First-principles data

[HSE06] Nb2Ni2SiGe (space group Imma): E_form = -0.63 eV per atom
[optPBE-vdW] ceria (CeO2) (space group Fm-3m): frequency of the lowest Γ-point optical mode (negative values denote imaginary frequencies) = 260.8 cm⁻¹
[HSE06@PBE] cubic cesium cadmium chloride, (001)-plane biaxial strain: +3%: theoretical minimum direct energy gap = 3.430 eV; vs experimental value: unstrained CsCdCl3 (P63/mmc): optical gap = 4.75 eV (optical absorption)
[HSE06] silver aluminum telluride (AgAlTe2) (space group No. 31), (100)-plane biaxial strain: -1.6%: theoretical Eg = 0.69 eV; vs experimental value: unstrained AgAlTe2 (I-42d): band gap = 2.27 eV
[PBEsol] Ta2Mo4CrWN4 (space group No. 107): average DOS within approximately ±0.4 eV of the Fermi level = 0.393 states/eV per atom, spin polarization near EF = 22.57 %, arithmetic mean of the Voigt and Reuss shear moduli = 162.7 GPa, VRH-averaged elastic modulus E = 416.1 GPa, highest phonon frequency at q = 0 for the cell used in the calculation = 631.6 cm⁻¹, largest atomic spin magnetic moment = 2.099 μ_B
[HISS] Mn3Ge (space group No. 225) (remark: without LO-TO splitting): top zone-centre optical mode = 214 cm⁻¹
[PBEsol] GaAl3PAs3 (space group Pmm2): volume = 22.2 Å³/atom
[HSE06] Al3N2P (space group No. 156), shear strain of +4.5% between the [0001] and [11-20] directions: theoretical Eg = 0.00 eV
[HSE06+BSE] HfSnO4 (space group No. 119): binding energy E_bind of the lowest momentum-direct exciton = 0.567 eV, EX (lowest bright state) = 4.631 eV, index of refraction at 589 nm (excitons included) = 2.012
[PBEsol+DMFT] SrPd2SiAs (space group No. 107): largest local d moment surviving at long times in the paramagnet = 0.011 μ_B, largest equal-time local magnetic moment of any d shell = 0.696 μ_B, mass enhancement factor = 1.015
[SCAN] InAlBAs3 (space group Pmn21) (remark: doubtful: it includes the strain energy of another functional's geometry): E_form = -0.16 eV per atom
[PET-OMAD-S (machine-learned potential)] SrYAl4 (space group No. 216), +1% (110) biaxial strain, out-of-plane dimension fixed (remark: without LO-TO splitting): top zone-centre optical mode = 326 cm⁻¹
[PET-OMat-S+D3(BJ) (machine-learned potential)] Mg2ZnI6 (space group No. 12): incompressibility = 18 GPa
[PET-OMat-S (machine-learned potential)] SrSe3 (space group No. 113): single-crystal elastic constant C44 = 17.62 GPa, Hill-averaged Poisson ratio = 0.260, longitudinal sound velocity vl (polycrystalline) = 3.395 km/s, transverse elastic wave velocity in the polycrystal = 1.933 km/s, θD from elastic constants = 214.1 K
[PBEsol] Al4GaN5 (space group No. 71): directional harmonic mean hole mass ⟨1/mh*⟩⁻¹ = 0.670 m₀, arithmetic mean of the Voigt and Reuss shear moduli = 207.3 GPa, VRH-averaged elastic modulus E = 490.4 GPa, Hill-averaged Poisson ratio = 0.183, longitudinal sound velocity vl (polycrystalline) = 10.51 km/s
[vdW-DF-C09] MgSrAu2Zn2 (space group No. 164): average DOS within approximately ±0.2 eV of the Fermi level = 0.378 states/eV per atom
[SevenNet-0 (machine-learned potential)] LiSrCuCl3F3 (space group No. 1) (remark: not the ground state): volume = 17.7 Å³/atom
[PBEsol] Sr2Hf3S8 (space group No. 12), under an applied pressure of 4 GPa: static k value = 18.9
[PBEsol] RbCuTe (space group No. 194): frequency of the lowest Γ-point optical mode (negative values denote imaginary frequencies) = 32.94 cm⁻¹
[GFN1-xTB (tight binding)] InAl3P4 (space group Amm2): volume = 22.7 Å³/atom
[GW (G0W0 from HSE06)] AlB2N3 (space group No. 119), under an applied pressure of 12 GPa: theoretical minimum direct energy gap = 5.643 eV
[GW (G0W0 from HSE06)] InGaSTe2 (space group No. 9), (001)-plane biaxial strain: -1%: theoretical minimum direct energy gap = 2.496 eV
[PBEsol] InGa2AlSb3As (space group No. 38): incompressibility = 52 GPa
[r2SCAN] ZnHg5S2Te4 (space group No. 156) (remark: without LO-TO splitting): top zone-centre optical mode = 262 cm⁻¹